Calculated properties

crystal  symmetry  case  method  result  measured
YScO$_{2}$Te  Cmcm  -  a search for surface states (r²SCAN)  calculated total in-gap energy width of surface states 0.02 eV; calculated band gap narrowing due to occupied surface states 0.02 eV; calculated band gap narrowing due to unoccupied surface states 0.00 eV  -
magnesium peroxide  Pa$\bar{3}$  compare: mixture  RPBE against the same mixture  E$_{RPBE}$(compound) − E$_{RPBE}$(competing-phase mixture) 171 meV per atom  -
BaHgO2  R-3m  -  HSE06  calculated energy band gap 3.98 eV  -
Ag$_{3}$Bi$_{5}$I$_{12}$  R3  no spin  r²SCAN  heat of formation -0.37 eV/atom  -
Hf$_{4}$NS  P$\bar{6}$m2  -  r²SCAN  calculated energy band gap 0.00 eV  -
threefold-coordinated oxygen vacancy adjacent to Ti and Al in HfO$_{2}$ at Δμ(O) = −0.4 eV  -  -  HSE06  thermal depth of the first trapped electron 2.32 eV; correlation energy (U) 1.31 eV; binding energy (BE) 1.78 eV  -
BeAl3As3I2  C2221  (010) surface  DD-RSH-CAM, with the vacuum from r²SCAN+rVV10  ionisation energy (DD-RSH-CAM) 5.74 eV; electron affinity (EA) from the DD-RSH-CAM hybrid functional 2.88 eV  -
Li2BeO2  I-42d  (101) surface  r²SCAN  specific surface energy 1.23 J/m^2  -
PaB$_{2}$P$_{2}$N$_{7}$  Pmn2$_{1}$  -  r²SCAN  magnetic moment 0.00 Bohr magnetons per atom  -
ZrTiN$_{2}$Br$_{2}$  P2/c  -  r²SCAN+rVV10  magnetic moment 0.00 Bohr magnetons per atom  -
0.8 µm of Ga4P3Sb, doped to 1e15 cm⁻³  -  -  VASP (PBE)  reverse breakdown voltage 20.1 V; log10(J$_{tunnel}$) at V$_{BR}$ 1.41 A/cm²; electron ionization threshold E$_{th}$ 2.01 eV  -
Sr$_{5}$ZrTi$_{4}$O$_{15}$  R$\bar{3}$m  -  r²SCAN+rVV10  magnetic moment 0.00 Bohr magnetons per atom  -
ZnNi4Tm  F-43m  (111) surface  RPBE  RPBE molecular adsorption energy of CO -1.94 eV  -
ReO(PO$_{4}$)  P4/n  no spin  r²SCAN  average volume per atom 11.1 Å³ per atom  -
MoTiLi2O6  Pnn2  -  r²SCAN+rVV10  heat of formation -2.58 eV/atom  -
B3 zinc oxide  -  -  HSE06  magnetic moment 0.00 Bohr magnetons per atom  ZnO (P63mc): saturation moment per atom = 0.0045 μB (298 K, defect-induced, 480 nm sputtered oxygen-tuned film; thicker films diamagnetic, SQUID magnetometry)
EuCu$_{4}$As$_{2}$  R$\bar{3}$m  -  the Hubbard-I limit (on PBEsol, with multiplets scaled to measurement)  f-ion valence in the Hubbard-I approximation 2  -
AuCa2N  Cmcm  -  PBE  heat of formation -0.80 eV/atom  -
1-micrometre layer of AlGa$_{3}$As$_{4}$ containing 1 × 10¹⁵ dopant atoms per cubic centimetre  -  -  VASP (mBJ)  reverse breakdown voltage 37.5 V; electron ionization threshold E$_{th}$ 2.98 eV; electron drift velocity at breakdown 0.491 10⁷ cm/s; field strength for a hole impact ionisation rate of 10⁴ per cm 0.391 MV/cm  -
CuAlSnTe$_{4}$  I$\bar{4}$  -  HSE06  calculated energy band gap 0.74 eV  -
CaAg  Cmcm  -  r²SCAN  heat of formation -0.31 eV/atom  formation enthalpy = -56 kJ/mol (alpha-TlI type, solution calorimetry)
ThNiCu  P$\bar{6}$m2  -  r²SCAN  average volume per atom 18.7 Å³ per atom  -
Th$_{2}$CoSi$_{3}$(103)  Imm2  no spin  r²SCAN+rVV10  specific surface energy 1.70 J/m^2  -
Li$_{3}$LaSb$_{2}$  P$\bar{3}$m1  -  r²SCAN  calculated density 4.80 g cm⁻³; cohesive energy E$_{c}$ 3.33 eV/atom  -